{"compound": "Li2BaTiO4", "space_group": "No. 121", "method": "DFT (r2SCAN)", "lattice constant a [Å]": 5.440, "lattice constant c [Å]": 7.185, "density [g/cm³]": 4.110, "mean distance to the nearest neighbour [Å]": 1.994}
{"compound": "SrCa5Sb3At3", "space_group": "Cm", "system": "at 6 GPa", "method": "DFT (r2SCAN)", "lattice constant a [Å]": 7.784, "lattice constant b [Å]": 13.48, "lattice constant c [Å]": 7.669, "density [g/cm³]": 5.628, "mean distance to the nearest neighbour [Å]": 3.062, "mean distance from the Sb site to its 6 nearest neighbours [Å]": 3.012}
{"compound": "SrBi2Sc2O7", "space_group": "No. 155", "method": "DFT (r2SCAN)", "lattice constant a [Å]": 5.737, "lattice constant c [Å]": 23.66, "density [g/cm³]": 5.225, "mean distance to the nearest neighbour [Å]": 2.039}
{"compound": "WCo2Ga", "space_group": "No. 123", "method": "DFT-PBEsol", "lattice constant a [Å]": 2.697, "lattice constant c [Å]": 6.621, "density [g/cm³]": 12.81, "mean distance to the nearest neighbour [Å]": 2.490, "mean distance from Co to its 12 nearest neighbours [Å]": 2.583}
{"compound": "Nb6V4CrFe", "space_group": "No. 12", "method": "DFT-PBEsol", "remark": "doubtful", "lattice constant a [Å]": 8.679, "lattice constant c [Å]": 6.976}
{"compound": "AgInI4", "space_group": "No. 82", "method": "hybrid DFT (HSE06)", "lattice constant a [Å]": 6.765, "lattice constant c [Å]": 12.19, "density [g/cm³]": 4.347, "mean distance to the nearest neighbour [Å]": 2.762}
{"compound": "HfZr2TiN4", "space_group": "Pmmm", "method": "DFT-PBEsol", "lattice constant a [Å]": 3.164, "lattice constant b [Å]": 4.469, "lattice constant c [Å]": 6.314, "density [g/cm³]": 8.645, "mean distance to the nearest neighbour [Å]": 2.217}
{"compound": "Pt2Cu", "space_group": "P63/mmc", "method": "DFT (r2SCAN)", "lattice constant a [Å]": 2.718, "lattice constant c [Å]": 13.32, "density [g/cm³]": 17.67, "mean distance to the nearest neighbour [Å]": 2.637}
{"compound": "Sr2CdSb2", "space_group": "Cmc21", "method": "hybrid DFT (HSE06)", "lattice constant a [Å]": 4.766, "lattice constant b [Å]": 17.95, "lattice constant c [Å]": 7.972, "density [g/cm³]": 5.174, "mean distance to the nearest neighbour [Å]": 3.068}
{"compound": "beta-Al2TiO5", "space_group": "Cmcm", "system": "+2% uniaxial strain along [001]", "experiment": "Al2TiO5 (orthorhombic pseudobrookite type, Cmcm): a = 3.593, b = 9.431, c = 9.637 Å (powder, 300 K, Cmcm setting, time-of-flight neutron diffraction, on the paper's own axes); unstrained Al2TiO5 (Cmcm): density = 3.702 g/cm³", "method": "DFT (r2SCAN)", "lattice constant a [Å]": 3.562, "lattice constant b [Å]": 9.336, "lattice constant c [Å]": 9.864, "density [g/cm³]": 3.682, "mean distance to the nearest neighbour [Å]": 1.846, "shortest distance from Ti to its first shell of neighbours [Å]": 1.836}
{"compound": "Ta5Fe", "space_group": "No. 123", "method": "DFT (r2SCAN)", "lattice constant a [Å]": 3.204, "lattice constant c [Å]": 9.857, "density [g/cm³]": 15.77, "mean distance to the nearest neighbour [Å]": 2.772}
{"compound": "PbF4", "space_group": "I4/mmm", "system": "+1% biaxial strain in the (001) plane", "experiment": "unstrained PbF4 (I4/mmm): a = 4.247, c = 8.03 Å (diffraction), density = 6.7 g/cm³ (293 K)", "method": "rev-vdW-DF2", "lattice constant a [Å]": 4.377, "density [g/cm³]": 6.144, "mean distance to the nearest neighbour [Å]": 2.069, "shortest distance from Pb to its first shell of neighbours [Å]": 1.989, "longest distance from Pb to its first shell of neighbours [Å]": 2.189, "strain normal to the (001) plane [%]": -0.132}